Simulation summary

Crystal; Symmetry; System; Method; Remark; Result; experimental value
TiMoS3Se; Cm, No. 8; -; r2SCAN+rVV10; -; average distance from the Mo site to its 6 nearest neighbors 2.444 angstrom; -
Ga2S2Te; Cc, No. 9; -; r2SCAN meta-GGA; -; average electron effective mass 0.30 mₑ; -
rock-salt NaF; -; +1.5% (111) biaxial strain; DFT-LDA; -; volume 11.7 Å3/atom; unstrained NaF (Fm-3m): volume = 12.49 Å³/atom (341 K, diffraction)
Ga2AlP2As; P-3m1, No. 164; -; HSE06 hybrid DFT; -; DOS within ~0.2 eV of EF 0.279 states/eV per atom; -
alpha-Si3N4; P31c; -; DFT (PBEsol); -; volume 10.5 Å3/atom; volume = 10.49 Å³/atom (diffraction)
PdAuNiSn2; P3m1; +0.5% biaxial strain in the (10-10) plane; HSE06 hybrid DFT; -; volume 18.3 Å3/atom; -
La3YBi4; Cmmm, No. 65; applied [100]–[001] shear of +6.75%; PET-OMat-S (machine-learned potential); -; "strain energy per atom 24.90 meV/atom; shear stress 3.361 GPa"; -
InSb; I4/m; on the lattice of InBi; DFT (PBEsol); without LO-TO splitting; highest phonon wavenumber at q = 0 (without LO–TO splitting) 118 cm⁻¹; unstrained InSb (F-43m): highest zone-centre phonon = 184.8 cm⁻¹
YRhPO; P4/nmm; -; r2SCAN meta-GGA; -; room-temperature resistivity 63.8 micro-ohm cm; -
Sr2CuInO3S; P4/nmm, No. 129; under biaxial strain of +1.6% in the (001) plane, other dimensions fixed; DFT (PBEsol); -; softest optical mode frequency at q = 0 (negative if unstable) -76.04 cm⁻¹; -
MgC2; P42/mnm, No. 136; -0.8% (110) biaxial strain; DFT (PBEsol); -; volume 12.4 Å3/atom; -
half-Heusler MgPdSb; F-43m; -; WC; doubtful: it includes the strain energy of another functional's geometry; formation energy per atom -0.63 eV/atom; -
Pt5Pd; Cmmm, No. 65; -; r2SCAN+D3(BJ); -; volume 15.0 Å3/atom; -
ZrHfRu; I4mm, No. 107; -; DFT (PBEsol); -; Debye temperature from elastic wave velocities 317.1 K; -
ZnSe; P3m1, No. 156; under biaxial strain of +3% in the (0001) plane, other dimensions fixed; HSE06 hybrid DFT; -; computed direct gap Eg,dir 2.120 eV; ZnSe (F-43m): band gap = 2.7 eV (p-type)
Zr2SSeTe2; P3m1, No. 156; +0.8% uniaxial strain parallel to [11-20]; HSE06+D3(BJ); -; volume 25.4 Å3/atom; -
ordered Sn0.5Si0.5O2; P2221, No. 17; -; HSE12; -; volume 18.4 Å3/atom; -
CdGa4P4S; R3m, No. 160; -; HSE06 hybrid DFT; doubtful; average electron effective mass 0.32 mₑ; -
SrCd2InSn; Fmm2, No. 42; -; DFT-LDA; -; DOS within ~0.4 eV of EF 0.255 states/eV per atom; -
ZrNb3C2N2; Pmmm; -; HSE06 hybrid DFT; doubtful: it includes the strain energy of another functional's geometry; formation energy per atom -1.04 eV/atom; -
Hf2Ru6B; Fm-3m, No. 225; in the Nb2Ru6B lattice; HSE12; -; computed band-gap energy 0.00 eV; -
HgZn3S3Se; R3m, No. 160; -; r2SCAN meta-GGA; -; computed direct gap Eg,dir 1.178 eV; -
wurtzite AlSb; -; -0.75% (0001) biaxial strain; r2SCAN meta-GGA; -; volume 29.2 Å3/atom; unstrained AlSb (F-43m): volume = 28.86 Å³/atom (diffraction)
In2SnSe; I-42d, No. 122; -; DFT (PBEsol); -; formation energy per atom -0.17 eV/atom; -
ScPdNi4; F-43m, No. 216; +1.5% uniaxial strain parallel to [110]; DFT-LDA; -; volume 12.0 Å3/atom; -
Rb2NaBeF6; Fm-3m, No. 225; -; AM05; doubtful: the average over energy may be far from the value at the Fermi level itself, and can even change the other way; DOS within ~0.2 eV of EF 1.382 states/eV per atom; -
ZnAlAsSe; R3m, No. 160; -; GW (G0W0@r2SCAN); -; computed direct gap Eg,dir 2.691 eV; -
CuAu2Zn3; P4/mmm, No. 123; -; HSE06 hybrid DFT; -; computed band-gap energy 0.00 eV; -
Li8PoTe3; Pm-3m, No. 221; -; r2SCAN+rVV10; -; formation energy per atom -1.15 eV/atom; -
Sn4S6TeSe; P3m1; -; MACE-MPA-0+D3(BJ) (machine-learned potential); -; volume 23.8 Å3/atom; -
TlPN2; Fd-3m, No. 227; -; rVV10; -; volume 13.5 Å3/atom; -
MgGeSb2O8; C2/m, No. 12; -; DFT (PBEsol); doubtful; "mean high-frequency relative permittivity 4.360; isotropically averaged refractive index n(λ → ∞) 2.088"; -